Calculated properties

r2SCAN, of the electrons alone, at long wavelengths gives ordered K0.5Li0.5F in Pbca a birefringence Δn of 0.003 and a refr. index of 1.396. r2SCAN, of the electrons alone gives 4H-PbI2 in P63mc a birefringence Δn of 0.310 and a refr. index of 2.366. When PbI2 (P-3m1) is measured, the refractive index is 2.7. r2SCAN, of the electrons alone, at long wavelengths gives orthorhombic SnS in Pnma a birefringence Δn of 0.279 and a refr. index of 3.530. Measurements on SnS (Pnma) find a refractive index of 3.6 (single crystal, doped, infrared reflectivity). r2SCAN, of the electrons alone, at long wavelengths gives PbCsCl2F in Amm2 a birefringence Δn of 0.251 and a refr. index of 1.834. r2SCAN, of the electrons alone predicts that InTlS2-II in R-3m has a birefringence Δn of 0.391 and a refr. index of 2.981. In the lab, InTlS2 (C2/c) shows a refractive index of 2.7 (at 700 nm, in the basal plane, 300 K, reflection and transmission). HSE06, of the electrons alone, at long wavelengths predicts that HgLiB3O6 in P-1 has a birefringence Δn of 0.254 and a refr. index of 1.548. r2SCAN, of the electrons alone, at long wavelengths gives AuCsSe2 in C2/c a birefringence Δn of 0.496 and a refr. index of 2.274. r2SCAN, of the electrons alone, at long wavelengths gives ordered K0.5Li0.5PO3 in P21/c a birefringence Δn of 0.018 and a refr. index of 1.513. r2SCAN, of the electrons alone gives AgLaRaCl6 in P-6 a birefringence Δn of 0.022 and a refr. index of 1.882. r2SCAN, of the electrons alone, at long wavelengths predicts that InBePO4 in Pna21 has a birefringence Δn of 0.301 and a refr. index of 2.011. r2SCAN, of the electrons alone, at long wavelengths gives ScOCl in Pmmn a birefringence Δn of 0.188 and a refr. index of 1.853. r2SCAN, of the electrons alone gives AlCl3 in C2/m a birefringence Δn of 0.098 and a refr. index of 1.728. As measured, AlCl3 (C2/m) has a refractive index of 1.56 (at 589 nm). r2SCAN, of the electrons alone gives CaTlBr3 in Cmcm a birefringence Δn of 0.006 and a refr. index of 1.946. r2SCAN, of the electrons alone, at long wavelengths predicts that LiCd2Cl5 in P3m1 has a birefringence Δn of 0.120 and a refr. index of 1.751. r2SCAN, of the electrons alone, at long wavelengths gives NaZnP in P4/nmm a birefringence Δn of 0.450 and a refr. index of 2.800. r2SCAN, of the electrons alone, at long wavelengths gives LaRaLiCl6 in P3 a birefringence Δn of 0.040 and a refr. index of 1.817. r2SCAN, of the electrons alone, at long wavelengths predicts that AgTlSe in Cmce has a birefringence Δn of 0.409 and a refr. index of 3.575. HSE06, of the electrons alone, at long wavelengths predicts that MgRa2F6 in Fm-3m has a birefringence Δn of 0.000 and a refr. index of 1.530. r2SCAN, of the electrons alone, at long wavelengths predicts that BaB2P4 in C2 has a birefringence Δn of 0.314 and a refr. index of 2.770. r2SCAN, of the electrons alone predicts that BiFr3Br6 in P42/m has a birefringence Δn of 0.007 and a refr. index of 1.860. r2SCAN, of the electrons alone, at long wavelengths predicts that SnKCl3 in R3c has a birefringence Δn of 0.074 and a refr. index of 1.821. r2SCAN, of the electrons alone, at long wavelengths gives α-RbN3 a birefringence Δn of 0.202 and a refr. index of 1.585. r2SCAN, of the electrons alone, at long wavelengths predicts that PdLiKAs2 in Cmcm has a birefringence Δn of 1.365 and a refr. index of 3.725. r2SCAN, of the electrons alone gives TlPSe2S in Immm a birefringence Δn of 0.287 and a refr. index of 2.643.